Computed values

Calculations on the point defect Pb_Ni in B20 NiSi (No. 198) (x_Pb = 6.25%) with HSEsol yield a density of states within about 0.4 eV of the Fermi energy of 0.224 states/eV per atom.

With optB86b-vdW, we obtain for the CuMo (110) surface (No. 123) (5.4-Å-thick slab) (remark: doubtful: it includes the strain energy of another functional's geometry) a specific surface energy of 2.9 J/m².

With r²SCAN, we obtain for the point defect H_i[0] in Ga3Sb3Y10 (No. 189) (32-atom simulation cell, with respect to the elemental phases) an E_form of -0.9 eV.

With GGA-PBEsol, we obtain for In3Ni2 (No. 164) a ΔEf of -0.2 eV atom⁻¹. Experiment gives In3Ni2 (P-3m1) a formation enthalpy of -104 kJ/mol (at 298 K).